DFT results

Compound	Space group	Case	Functional	Result	observed
La2CuGaO6	C2/m	-	r2SCAN meta-GGA	maximum local moment m_max 0.99 μB; μ_0M_s 0.00 T; magnetic energy difference ΔE = E_other − E_FM (lowest-energy other order) -50 meV per magnetic atom	-
AlSbO3	R3m	-	r2SCAN+rVV10	theoretical smallest direct band-gap energy E_g,dir 3.54 eV	-
NiFeVO5	C2/c	transition: Néel	r2SCAN fit to orders	θ_CW (fit to energies of magnetic configurations) -584 K; spin-wave bandwidth (total-energy mapping method) 87 meV; magnon velocity v_m by energy-mapping analysis 35.3 km/s	-
ordered Ba0.5Ca0.5CO3	R3	-	HSE06 hybrid DFT	formation energy with respect to competing phases 11 meV atom⁻¹	-
CoO2H	Pnnm	-	DFT (PBEsol)	cell volume per atom 7 Å3/atom	CoO2H (P63/mmc): volume = 7.77 Å³/atom (diffraction)
ordered ZrI0.5Br1.5	P-6m2	-	r2SCAN+rVV10	cell volume per atom 26 Å3/atom	-
YCrO3	R3c	double counting: following, kelvin: 600	PBEsol+DMFT at 600 K	DMFT magnetic-ion character of the band-edge states (lesser of the two edge values, 0 if there is no gap or a broad band defines it) 76 %; DMFT lasting moment m averaged over the Cr sites 2.9 μB	-
Sr2Zn2O(BO3)2	P-3	-	r2SCAN+rVV10	formation energy per atom -2.3 eV atom⁻¹	-
Rb2AgFeCl6	I4/m	-	r2SCAN+rVV10	mass per unit volume 3.57 g/cm³; formation energy with respect to competing phases -27 meV atom⁻¹; cohesive energy of the solid 3.35 eV atom⁻¹	-
TaOBr3	P4_2/mnm	-	HSE06 hybrid DFT	theoretical smallest direct band-gap energy E_g,dir 3.32 eV	-
K3MnFeS4	P212121	-	r2SCAN+rVV10	cell volume per atom 25 Å3/atom	-
Li10Ag2O7	I-4m2	-	r2SCAN meta-GGA	mass per unit volume 3.71 g/cm³	-